Calculated properties

According to PBE0@PBE, a (110)-oriented surface of c-BN (5.1 Å film) has an electron affinity (EA) of 3.1 eV. Experiment gives BN (cubic, F-43m) an electron affinity of -0.3 eV.

At the HSE06 level, a (100) film of KMgBi (about 7 Å thick (on the ordered crystal's own axes)) shows an electron affinity (EA) of 3.1 eV.

According to LDA, a (110)-oriented surface of chalcopyrite CuInSe₂ (8.3 Å film) has an electron affinity (EA) of 4.8 eV. As measured, CuInSe2 (I-42d) has an electron affinity of 4.58 eV.

According to HSE06, a (11-20)-oriented surface of Cd₂PCl in P3m1 (8.6 Å film) has an electron affinity (EA) of 4.0 eV.

According to PBE, a (110)-oriented surface of sodium iodide NaI in Fm-3m (11.3 Å film) has an electron affinity (EA) of 2.5 eV. In experiments on NaI (Fm-3m), the electron affinity is 1.5 eV.

According to PBE, a substitutional Se impurity at the I site in a sheet of ordered SbSBr₀.₅I₀.₅ (16.7% Se) (remark: doubtful) has an electron affinity (EA) of 5.3 eV.

At the WC level, a (001)-oriented surface of rock-salt SnTe (12.6 Å film) shows an electron affinity (EA) of 3.7 eV. Measurements on SnTe (cubic, Fm-3m) find an electron affinity of 4.5 eV (298 K).

At the PBE level, a (11-20)-oriented surface of B4 ZnO (9.9 Å film) shows an electron affinity (EA) of 4.9 eV. In experiments on the (11-20) surface of ZnO (P63mc), the electron affinity is 4.38 eV ((11-20) face).